Calculated properties

| Formula | Symmetry | System | experiment | Theory | Remark | Highest optical phonon frequency at Γ [cm^-1] |
|---|---|---|---|---|---|---|
| GaSe | - | freestanding sheet, -1.5% uniaxial strain in its plane, at right angles to a shortest lattice vector | - | MACE-MPA-0 (machine-learned potential) | without LO-TO splitting | 283 |
| O3-type NaCrS2 | R-3m | -2% biaxial strain in the (0001) plane | - | MACE-MPA-0 (machine-learned potential) | without LO-TO splitting | 309 |
| Ba2SnNbO6 | P4/mmm | - | - | SevenNet-l3i5 (machine-learned potential) | without LO-TO splitting | 554 |
| MnP-type IrSi | - | +6.75% shear strain between [100] and [010] | - | DFT-PBE | without LO-TO splitting | 424 |
| CaB6 | Pm-3m | - | highest zone-centre phonon = 1291 cm⁻¹ (13 K, Raman scattering) | DFT-PBEsol | without LO-TO splitting | 1286 |
| LaOBiS2 | P4/nmm | - | - | PBE+D3(BJ) | without LO-TO splitting | 493 |
| rock-salt LaAs | Fm-3m | - | - | DFT-PBEsol | without LO-TO splitting | 130 |
| Ba₃GeO₅ | I4/mcm, No. 140 | - | - | SevenNet-0 (machine-learned potential) | without LO-TO splitting | 689 |
| AuCr₂CoO₄ | C2/m, No. 12 | - | - | MACE-MPA-0 (machine-learned potential) | without LO-TO splitting | 603 |
| CaBGeP | P4/nmm, No. 129 | - | - | MACE-MPA-0 (machine-learned potential) | without LO-TO splitting | 610 |
| CaHf₂Pb₂ | P4/nmm, No. 129 | - | - | MACE-MPA-0 (machine-learned potential) | without LO-TO splitting | 138 |
| HgZnS2 | R3m | +3% biaxial strain in the (0001) plane, other dimensions held | - | Stillinger-Weber (force field) | without LO-TO splitting | 417 |